Computed values

ordered MgS0.8Te0.2 (#119); LDA; bulk modulus B: 56 GPa
Zr6N2O (P-31m); PBEsol; bulk modulus B: 164 GPa
Cd2SbI (#122); PBEsol; bulk modulus B: 28 GPa
Na3As-type sodium phosphide; PET-OMAD-S (machine-learned potential); bulk modulus B: 25 GPa; vs measured: bulk modulus = 26.5 GPa (hexagonal Na3As-type, powder, 300 K, XRD pressure-volume data)
Pt2CuAl5 (#6); PBEsol; bulk modulus B: 132 GPa
BaPt2Cu3 (#191); PET-OMat-S (machine-learned potential); bulk modulus B: 98 GPa
BaSrPt2Ga2Sn4 (Amm2); PBEsol; bulk modulus B: 70 GPa
Ca3Cd2P4 (C2/m); SevenNet-0 (machine-learned potential); bulk modulus B: 54 GPa